monoclinic Sr2Ca2MgCdP4 (Cm) by GGA-PBEsol => hole mass (harmonic mean over directions) 0.381 m_e
monoclinic Ge3Si4C3 (Cm), under biaxial strain of +1% in the (100) plane by r²SCAN => lattice constant a 18.27 Å, lattice constant b 3.384 Å, lattice constant c 4.854 Å, density 4.201 g/cm³, mean distance to the nearest neighbour 2.019 Å, shortest distance from C to its first shell of neighbours 1.897 Å
tetragonal LuTaO4 (lutetium tantalum oxide) (I4_1/amd) by GGA-PBEsol => volume 14.0 Å³ per atom; vs measured: LuTaO4 (P2/c): volume 11.92 Å³/atom (diffraction)
rhombohedral ZrTiPt2Si2 (zirconium titanium platinum silicide) (R3m) by HSE => volume 17.7 Å³ per atom